GFN1-xTB (tight binding) predicts that W₂Mo₂S₅Se₃ in Pm has a calculated energy gap of 1.38 eV.
DFT-HSE06 predicts that Mg₂CdHg₂S₂Te₃ in Cm has a calculated energy gap of 1.33 eV.
optB88-vdW gives a (10-11) film of lithium niobate (approximately 9 Å thick) a calculated energy gap of 3.56 eV.
DFT-HSE06 gives Cd₃S₂Se in Imm2 a calculated energy gap of 1.85 eV.
PBE0@PBE gives ordered AlAs₀.₅Sb₀.₅ in R3m a calculated energy gap of 1.58 eV.
PBE0@PBE predicts that the (11-20) surface of Ba2Li2CS in P-6m2 (8.3 Å film) has a calculated energy gap of 1.00 eV.
Experimentally, bulk Si (diamond structure, Fd-3m) has a band gap of 1.12 eV. DFT-r2SCAN gives the (001) surface of silicon (6.8 Å thick hydrogen-passivated film) a calculated energy gap of 1.93 eV.
Experimentally, bulk LaVO4 (monoclinic monazite, P21/c) has a band gap of 3.4 eV (powder, 300 K, diffuse reflectance). DFT-r2SCAN gives the (110) surface of tetragonal LaVO4 in I41/amd (10.5 Å film) a calculated energy gap of 3.25 eV.
HSE06@PBE predicts that a sheet of InGaSSe in R3m (N = 2 layers) has a calculated energy gap of 1.92 eV.
DFT-r2SCAN gives CaCu5-type LaCo₅ a calculated energy gap of 0.00 eV.
DFT (LDA) gives a sheet of NbWS2Se2 in Pm (2 layers) a calculated energy gap of 0.00 eV.
In experiments on bulk LiZnPS4 (I-4), the optical gap is 3.38 eV (at an unstated temperature). HSE06@PBE gives the (100) surface of lithium zinc thiophosphate in I4̄ (slab thickness = 8.6 Å) a calculated energy gap of 3.85 eV.
HSEsol gives the (11-20) surface of InAl2P2As in P3m1 (4.0 Å film) a calculated energy gap of 2.66 eV.
Experiment gives SnS2 (P-3m1) a band gap of 2.27 eV (monolayer). DFT (LDA) gives a sheet of 2H-tin disulfide in P3̄m1 (N = 4 layers) a calculated energy gap of 1.23 eV.
PBE0@PBE predicts that a sheet of SiGe₅As₃P₃ has a calculated energy gap of 2.80 eV.
Experiment gives bulk Au (Fm-3m) a band gap of 0 eV (a metal, no gap). DFT-PBEsol predicts that the (110) surface of gold in Im3̄m (slab thickness = 6.9 Å) has a calculated energy gap of 0.00 eV.
DFT-PBEsol gives scheelite-type lead molybdate a calculated energy gap of 2.55 eV.
In the lab, bulk BeTe (zinc blende, F-43m) shows a band gap of 2.8 eV (300 K, indirect, optical reflection). DFT-PBE gives the (112̄0) surface of wurtzite beryllium telluride in P6₃mc (slab thickness = 16.0 Å) a calculated energy gap of 2.19 eV.
DFT-HSE06 gives a sheet of GeSb2Se2Te2 in R3m (2 layers) (remark: doubtful: the gap is so narrow that the bands may be crossed or inverted) a calculated energy gap of 0.09 eV.
HSE03 gives a sheet of PbTiCl₆ in R3 (N = 2 layers) (remark: doubtful: the cells may differ in a second way, such as a distortion that only some of them made, so their differences needn't come from the stated change) a calculated energy gap of 2.85 eV.
When bulk InN (P63mc) is measured, the band gap is 0.7 eV (300 K, direct). DFT-PBE gives the (001) surface of rock-salt indium nitride (slab thickness = 4.7 Å) a calculated energy gap of 0.00 eV.
DFT-PBE gives Mn₃Al in Fm3̄m (remark: not the ground state) a calculated energy gap of 0.00 eV.
r²SCAN+D4 predicts that CaMg3F8 in Pm-3m has a calculated energy gap of 7.16 eV.
SCAN predicts that thenardite (sodium sulfate) has a calculated energy gap of 5.75 eV.